Computed values

## RbTlBi2O4 in #5, uniaxial strain ε = -2% along [100]
DFT (PBE) results
total energy per atom referenced to zero strain: 0.771 meV per atom
stress along the uniaxial loading direction (positive for tension): -0.532 GPa

## CuAlTe2 (copper aluminium ditelluride) in #156, biaxially strained by -2% in the (0001) plane
LAK results
calculated energy band gap: 0.0 eV
observed: unstrained CuAlTe2 (chalcopyrite, I-42d): band gap = 2.06 eV (300 K)

## B2NSb in #115
PW91 results
cell volume per atom: 12 Å³/atom

## SiO2 in P6422
rigid-ion Morse (force field) results
cell volume per atom: 14 Å³/atom
observed: volume = 13.23 Å³/atom (diffraction)

## Na2MgSn in #194, uniaxial strain ε = -1% along [0001]
WC results
remark: without LO-TO splitting
ω_max(Γ): 256 1/cm

## Nb4CN3 in Pmm2
PET-OMat-S (machine-learned potential) results
cell volume per atom: 11 Å³/atom

## LaCaBi in #139
SevenNet-0 (machine-learned potential) results
cell volume per atom: 34 Å³/atom

## BiSbO2Te2 in #65
PET-OMat-S (machine-learned potential) results
cell volume per atom: 24 Å³/atom

## NbPCl in #187
DFT (r2SCAN) results
electronic density of states near the Fermi level (within about 0.2 eV): 0.453 states/eV per atom

## MoMn in #65, uniaxial strain ε = +0.5% along [100]
DFT (PBEsol) results
maximum first-shell bond length around manganese: 3.085 Å
average Poisson strain: -0.186 %

## Li4SiO4 (tetralithium silicate) in #63
MACE-MPA-0 (machine-learned potential) results
formation energy: -2.5 eV per atom
observed: Li4SiO4 (P21/m): formation enthalpy = -552.5 kcal/mol, or -2.662 eV/atom (298 K)

## Mo3Si5C8 in P3m1, +1% biaxial strain in the (10-10) plane
optB86b-vdW results
electronic density of states near the Fermi level (within about 0.4 eV): 0.404 states/eV per atom